Simulation summary

SnO2 [P42/nmc]
functional: DFT-LDA
ρ: 7.517 g/cc
lattice parameter a: 3.537 Å
c-axis lattice parameter: 5.322 Å
Sn-site bond length averaged over the 8 nearest neighbours: 2.230 Å
measured: SnO2 (phase not stated): density = 6950 kg/m³ (tetragonal)

monoclinic HfO2, uniaxial [010] strain of -1%
functional: PET-OMAD-S (machine-learned potential)
cell volume per atom: 11.3 Å^3/atom
measured: unstrained HfO2 (P21/c): volume = 11.53 Å³/atom (diffraction)

BiRuSc2O6 [#146]
functional: SevenNet-l3i5 (machine-learned potential)
elastic tensor component C44: 49.96 GPa

GaTe, sheet
functional: DFT (PBEsol)
enthalpy of formation: -0.29 eV/atom

Na2PbCuBr6 [#225]
functional: DFT (PBEsol)
remark: doubtful
density of electronic states g(E) within roughly 0.2 eV on either side of the Fermi level: 0.184 states/eV per atom

CuO2 [#227]
functional: DFT (PBE)
lattice parameter a: 8.276 Å
ρ: 4.478 g/cc
average nearest-neighbor distance: 1.946 Å
minimum first-shell distance around Cu: 1.946 Å
distance from copper to the furthest atom in its first coordination sphere: 1.946 Å

gamma-Ca2SiO4, +2.4% (010) biaxial strain, out-of-plane dimension fixed
functional: rigid-ion Morse (force field)
E_strained − E_unstrained: 10.02 meV/atom
mean in-plane normal stress in the tension-positive convention: 4.529 GPa

TiSnSe4 [#10]
functional: PBE+D3(BJ)
theoretical band-gap energy: 0.00 eV

HfS2 [#186]
functional: SCAN
theoretical band-gap energy: 1.25 eV
measured: HfS2 (1T, CdI2-type, P-3m1): band gap = 1.99 eV (300 K, optical absorption)

Ag2SnBr4Cl2 [#139]
functional: DFT (PBEsol)
ρ: 5.181 g/cc
average nearest-neighbor distance: 2.695 Å
lattice parameter a: 7.683 Å
c-axis lattice parameter: 7.872 Å
Ag-site bond length averaged over the 12 nearest neighbours: 3.525 Å

YSc6InN8 [#12], +1.5% (001) biaxial strain
functional: DFT (PBEsol)
directionally averaged hole effective mass (harmonic mean): 0.380 m_e
E_strained − E_unstrained: 6.469 meV/atom
mean in-plane normal stress in the tension-positive convention: 5.897 GPa

cubic PdSe2, +1.5% (110) biaxial strain
functional: optB86b-vdW
density of electronic states g(E) within roughly 0.4 eV on either side of the Fermi level: 0.583 states/eV per atom

BaTiAu4Al4 [#99]
functional: DFT (PBE)
enthalpy of formation: -0.42 eV/atom

Ge2BiSbS5 [#160], +1.6% strain along the [0001] axis, no transverse cell relaxation
functional: rev-vdW-DF2
E_strained − E_unstrained: 0.595 meV/atom
applied uniaxial stress (σ > 0 for tension): 0.580 GPa

CoSnO3 [#148]
functional: DFT (PBEsol)
remark: not the ground state
ρ: 6.678 g/cc
average nearest-neighbor distance: 2.030 Å
lattice parameter a: 5.291 Å
c-axis lattice parameter: 13.89 Å
Co-site bond length averaged over the 6 nearest neighbours: 2.103 Å

ordered Ge0.25Si0.75 [#160], +1% (0001) biaxial strain
functional: DFT (PBEsol)
remark: without LO-TO splitting
highest Γ-point phonon frequency: 480 1/cm
measured: Ge0.25Si0.75 (diamond-type random alloy, Fd-3m): highest zone-centre phonon = 502 cm⁻¹ (film, 300 K, Raman scattering)